First-principles data

Q: What does G0W0@r2SCAN give for wolframite-type scandium orthoniobate (P2/c)?
A: The calculated smallest vertical QP gap minus fundamental QP gap (G₀W₀ without e–h interaction) is 0.04 eV.

Task: estimate the G0W0@r2SCAN result for AlSi3Ti2 (Amm2).
Answer: inelastic lifetime τ of 2 eV electrons in the G0W0 approximation 9.2 fs, hot-electron inelastic mean free path at 2 eV calculated with G0W0 2.3 nm, hot-electron inelastic mean free path at 5 eV calculated with G0W0 0.88 nm, G0W0 hole lifetime at 2 eV 8.6 fs and hot-hole inelastic mean free path λ_h at 2 eV from one-shot GW 4.2 nm

Task: estimate the HSEsol result for Ga4SnSb2Te (I-4).
Answer: net spin moment 0.00 Bohr magnetons per atom

Q: What does r2SCAN+rVV10 give for ZnIn2S4 (P3m1)?
A: The net spin moment is 0.00 Bohr magnetons per atom.

Task: estimate the r2SCAN result for gadolinium titanate (Fd-3m).
Answer: formation energy from the elements -3.61 eV per atom
As measured, it has a formation enthalpy of -3823 kJ/mol (high-temperature oxide melt solution calorimetry).

Task: estimate the r2SCAN result for (CH8N5)(C4N5) (P21).
Answer: ρ_calc 1.43 g/cm3, energy above the convex hull of competing phases 287 meV/atom and cohesive energy 4.44 eV per atom

Task: estimate the r2SCAN+rVV10 with independent particles and HSE06's gap, at 589 nm result for Mg4Te3S (Pmm2).
Answer: double refraction at 589 nm (if that is longer than the direct-gap wavelength) 0.019 and sub-direct-gap refractive index n(589 nm) 2.34

Q: What does r2SCAN+rVV10 give for Ag3Ga2InSe6 (I-4)?
A: The compression modulus is 57 GPa.

Q: What does perturbation theory (r2SCAN) give for ordered Ga0.2Al0.8Sb (I-4) (temperature: 900, bands: hse06, carriers: holes, doping: 19)?
A: The electronic contribution to the dielectric constant as entered in AMSET is 10.9.

Task: estimate the r2SCANh result for InAl2P3 (Imm2).
Answer: high-frequency dielectric constant ε_∞ 7.68, frequency of the lowest-lying optic mode at the zone centre 98 1/cm and highest Γ-point phonon frequency including LO–TO splitting 486 1/cm

Q: What does r2SCAN give for YVFe11 (Imm2)?
A: The calculated band-gap energy is 0.00 eV.

Q: What does r2SCAN give for Ca3HgO4 (Pmmn)?
A: The compression modulus is 95 GPa.

Q: What does r2SCAN give for C5Ta2Zr4 (C2/m)?
A: The G is 158 GPa and the tensile modulus is 382 GPa.

Q: What does the study of a defect (r2SCAN, against HSE06's band edges) give for the v_O defect in beta-magnesium molybdate?
A: The defect formation enthalpy at mid-gap E_F under the growth conditions most favourable to the defect is 1.33 eV.

Task: estimate the r2SCAN+U, with HSE06's ε∞ result for In2V2O7 (I41md).
Answer: highest Γ-point phonon frequency including LO–TO splitting 785 1/cm

Q: What does r2SCAN give for Ni3Au4 (I4/mmm)?
A: The rms group velocity of electrons at the Fermi energy is 4.44 10⁵ m/s, the plasma frequency along the a axis is 5.00 eV, the b-axis plasma energy ħω_p is 5.00 eV and the Drude plasma frequency for E ∥ c is 4.91 eV.